DFT results

We ran HLE16 on CuS2C2O6F6 [P-1] (-1% uniaxial strain parallel to [010]) and found that its magnetic moment is 0.1 μ_B/atom. When Ni3Cd intermetallic [I4/mmm] (cell parameters taken from Ni3Ga) is calculated with r²SCAN+SOC, the magnetic moment is 0.3 μ_B/atom. When Ni5Cu intermetallic [P-6m2] is calculated with BLYP, the magnetic moment is 0.5 μ_B/atom. We ran r2SCAN on the uranium rhodium germanide URh2Ge2 [I4/mmm] (uniaxial strain ∥ [100]: +2.4%, transverse dimensions constant) and found that its magnetic moment is 0.0 μ_B/atom. As measured, Fe0.6Ni0.4 (alloy, Fm-3m) has a saturation moment per atom of 1.78 μB (magnetisation). When Fe3Ni2 intermetallic [P4/mmm] is calculated with LDA, the magnetic moment is 1.7 μ_B/atom. We ran v2-sregTM on Co2Ni3Pt3Al4 intermetallic [Pm] (under 15 GPa pressure) and found that its magnetic moment is 0.2 μ_B/atom. When FeCu12In3 [P4/mmm] (+4.5% uniaxial strain along [100]) is calculated with HSE12s, the magnetic moment is 0.2 μ_B/atom. We ran r2SCAN on TiMnPd6 intermetallic [P4/mmm] (under 10 GPa pressure) and found that its magnetic moment is 0.6 μ_B/atom. When CrMn2Pt intermetallic [Fm-3m] (cell parameters taken from CrMn2Co) is calculated with LDA (VWN) (remark: doubtful), the magnetic moment is 1.3 μ_B/atom. We ran rev-vdW-DF2 on VZrPt2S8 [P3m1] and found that its magnetic moment is 0.1 μ_B/atom. When VAu3 intermetallic [P6_3/mmc] is calculated with HSE06, the magnetic moment is 0.0 μ_B/atom. When K2FeFCl4 [P4/mmm] is calculated with r2SCAN (remark: not the ground state), the magnetic moment is 0.6 μ_B/atom. When CrRuFe2 [P4/mmm] is calculated with PBEsol (remark: doubtful), the magnetic moment is 0.4 μ_B/atom. We ran LDA on MnFe3Co3Pt intermetallic [P4mm] (ε_biax = -1% in the (001) plane) (remark: not the ground state; doubtful) and found that its magnetic moment is 0.5 μ_B/atom. When Mn4ZrFe5 intermetallic [P4/mmm] (under 6 GPa pressure) is calculated with optB88-vdW, the magnetic moment is 1.1 μ_B/atom. We ran r2SCAN on the rubidium lithium vanadium oxide RbLi6VO6 [R-3m] and found that its magnetic moment is 0.0 μ_B/atom. When the cobalt nickel gallium antimonide Co2Ni2GaSb [P-6m2] (cell parameters taken from Co2Au2GaSb) is calculated with PBEsol, the magnetic moment is 0.2 μ_B/atom. When the scandium iron carbide ScFeC2 [Amm2] (cell parameters taken from ErFeC2) is calculated with PBEsol+SOC, the magnetic moment is 0.2 μ_B/atom. When double perovskite Ba2MnMoO6 [Fm-3m] is calculated with PBEsol, the magnetic moment is 0.3 μ_B/atom. We ran MS2 on the titanium vanadium oxide TiVO4 [Pmc2_1] (ε_biax = +0.75% in the (001) plane) and found that its magnetic moment is 0.2 μ_B/atom. We ran HSEsol on Co7SnAl4 intermetallic [P-3m1] and found that its magnetic moment is 0.9 μ_B/atom. We ran PBEsol on ScHf2Fe9 intermetallic [R-3m] (uniaxial strain ∥ [0001]: -4.5%, transverse dimensions constant) and found that its magnetic moment is 1.0 μ_B/atom. When Hf3VCo4 intermetallic [P4/mmm] is calculated with HSEsol, the magnetic moment is 0.6 μ_B/atom. We ran r²SCAN+SOC on Ni2Au intermetallic [P-3m1] and found that its magnetic moment is 0.5 μ_B/atom.